Simulation summary

ordered SnPtS3.5Te0.5 in Cm by LDA (remark: doubtful: it includes the strain energy of another functional's geometry) => formation energy -0.5 eV/atom
Mg2O3S3ScW in P1 by HSE => density of states within about 0.4 eV of the Fermi energy 0.205 states/eV per atom, alloy formation enthalpy from the R3 parent compounds Mg2ScWO6 and Mg2ScWS6 58.66 meV per atom
CdAlSbTe in R3m by r²SCAN => mass density 5.042 g/cm³, average nearest-neighbor distance 2.701 Å, a-axis lattice constant 4.463 Å, unit cell dimension c 22.27 Å, avg. 1NN shell distance (Te site) 2.659 Å
AlBrS in P3m1 by PET-OMat-S+D3(BJ) (machine-learned potential) => κ_l,avg (300 K) 3.835 W/(m K), lattice thermal conductivity perpendicular to the c axis at 300 K 4.973 W/(m K), lattice thermal conductivity κ_L along c at 300 K 1.557 W/(m K), average κ_L at 300 K (isotopically pure) 3.850 W/(m K)
LaNNiO in Pmmm by LDA => density of states within about 0.4 eV of the Fermi energy 0.593 states/eV per atom
ordered KMgAs0.5P0.5 in P21/m, (2,2) superlattice by GGA-PBEsol => V/N 25 Å3/atom
Sn3Tl7 in C2/m by SevenNet-0 (machine-learned potential) (remark: doubtful: it relaxed to a cell whose proportions differ from the given one's by over 8%) => arithmetic mean of the Voigt and Reuss shear moduli 3.96 GPa, modulus of elasticity (Hill average) 11.36 GPa, ν_VRH 0.434, polycrystalline longitudinal sound velocity 1.873 km s⁻¹, polycrystalline shear wave velocity 0.641 km s⁻¹, θ_D from the mean sound velocity 69.25 K
PbSr2 in Fm-3m by r²SCAN => V/N 44 Å3/atom; vs observed: PbSr2 (Pnma): volume = 38.47 Å³/atom (diffraction)